Simulation summary

compound & symmetry & system & functional & result & expt. \\
\hline
V₂IrB₂ & Cmmm, orthorhombic & - & r2SCAN meta-GGA & density 10.46 g cm⁻³; cohesive energy E_c 6.52 eV per atom; DOS(E_F) 0.58 per eV per atom & - \\
LuPaRh₂ & P2₁/m, monoclinic & - & r2SCAN meta-GGA & formation energy from the elements -0.94 eV per atom & - \\
Ir₃TeBr₇ & Cm, monoclinic & - & HSE06 hybrid DFT & calculated E_gap 2.19 eV & - \\
CoMo₃N₄ & P3̄m1, trigonal & spin-paired calculation & DFT (PBE) & cell volume per atom 9.6 Å3/atom & - \\
Pd₃Se₃SCl₂ & Cm, monoclinic & - & HSE06 hybrid DFT & calculated E_gap 1.07 eV & - \\
rutile iridium(IV) oxide & - & - & r2SCAN meta-GGA & density 11.70 g cm⁻³; energy above the convex hull of competing phases -490 meV atom⁻¹; cohesive energy E_c 5.22 eV per atom; DOS(E_F) 0.47 per eV per atom & density 11.7 g/cm³ (tetragonal, 298 K), cohesive energy 4.6736 eV per atom (tetragonal, 0 K) \\
MgBe₂H₆ & P1̄, triclinic & - & r2SCAN meta-GGA & cell volume per atom 9.0 Å3/atom & - \\
Co₃MnO₆ & R3, rhombohedral & - & DFT (PBE) & density 6.14 g cm⁻³; cohesive energy E_c 4.94 eV per atom; DOS(E_F) 0.62 per eV per atom & - \\
Mn₂CrNbO₆ & R3, rhombohedral & - & r2SCAN+U & density 5.20 g cm⁻³ & - \\
Ca2FeO4 & I4/mmm & - & r2SCAN+U & net magnetization 0.57 μB/atom & - \\
MnCrTe2I & Pnma & - & r2SCAN+rVV10 & formation energy from the elements -0.55 eV per atom & - \\
GdO(OH) (gadolinium oxide hydroxide) & P2₁, monoclinic & - & r2SCAN+rVV10 & calculated minimum direct band gap 4.41 eV & - \\
Ti₂TaWC₄ & P6₃/mmc, hexagonal & - & r2SCAN meta-GGA & density 10.18 g cm⁻³; cohesive energy E_c 7.70 eV per atom; DOS(E_F) 0.25 per eV per atom & - \\
SrZnSbH & P6₃mc, hexagonal & - & HSE06 hybrid DFT & calculated E_gap 1.66 eV & - \\
CsLu₂BiSe₆ & Cm, monoclinic & - & r2SCAN with spin-orbit coupling & valley splitting at the valence band maximum (r2SCAN) 12 meV & - \\
Ba₇O₂H₇Cl₃ & R3m, rhombohedral & - & r2SCAN+rVV10 & net magnetization 0.00 μB/atom & - \\
Tl₄GeTe₄ & P4̄2₁c, tetragonal & spin-paired calculation & r2SCAN+rVV10 & calculated minimum direct band gap 0.71 eV & - \\
Ba₂PtAu₂ & P3̄m1, trigonal & - & DFT (PBE) & cell volume per atom 33.9 Å3/atom & - \\
LiFeO₂ (lithium iron dioxide) & P6₂22, hexagonal & - & r2SCAN+U & site magnetic moment (max.) 3.73 μ_B; μ_0M 0.00 T; min(E_non-FM) − E_FM -279.5 meV per magnetic atom & LiFeO2 (tetragonal, I41/amd): ordered moment 4.5 μB (for Fe, 77 K) \\
RbCu₂F₅ & C2/c, monoclinic & - & r2SCAN+rVV10 & site magnetic moment (max.) 0.74 μ_B; μ_0M 0.00 T; min(E_non-FM) − E_FM -44 meV per magnetic atom & - \\
NaAu2P3 & C2/c & - & HSE06 hybrid DFT & calculated E_gap 1.03 eV & - \\
Li3SCl & R3m & - & r2SCAN meta-GGA & cell volume per atom 17.5 Å3/atom & - \\
Zr₃Be₂C₃ & R3m, rhombohedral & - & r2SCAN meta-GGA & density 6.13 g cm⁻³; cohesive energy E_c 6.68 eV per atom; DOS(E_F) 0.088 per eV per atom & - \\
Mn₇O₆F₂ & P2/m, monoclinic & - & r2SCAN+U & net magnetization 0.00 μB/atom & - \\
KNb(AsO4)2 & R-3 & - & r2SCAN+rVV10 & shear modulus of elasticity 19 GPa; elastic modulus (E) 41 GPa & - \\
Rb₂NiFeO₄ & I4̄, tetragonal & - & DFT (PBE) & density 4.29 g cm⁻³; energy above the convex hull of competing phases 41 meV atom⁻¹; cohesive energy E_c 4.24 eV per atom & - \\
Pb₂LaClF₆ & R3m, rhombohedral & - & r2SCANh & calculated minimum direct band gap 4.93 eV; density 6.70 g cm⁻³; energy above the convex hull of competing phases 57 meV atom⁻¹ & - \\
Cs₄Au₆S₅ & P31m, trigonal & - & DFT (PBE) & cell volume per atom 36.3 Å3/atom & volume 32.04 Å³/atom (diffraction) \\
RbLuS₂ & P6₃/mmc, hexagonal & - & r2SCAN meta-GGA & formation energy from the elements -2.10 eV per atom & - \\
Mg₃TeO₆ (magnesium orthotellurate) & R3, rhombohedral & - & HSE06 hybrid DFT & calculated minimum direct band gap 5.15 eV & - \\
PbCrO3 & Pnma & - & r2SCAN+U & density 8.86 g cm⁻³; energy above the convex hull of competing phases 111 meV atom⁻¹; DOS(E_F) 0.19 per eV per atom & - \\
SrCaBi & I4/mmm & - & r2SCAN meta-GGA & net magnetization 0.00 μB/atom & - \\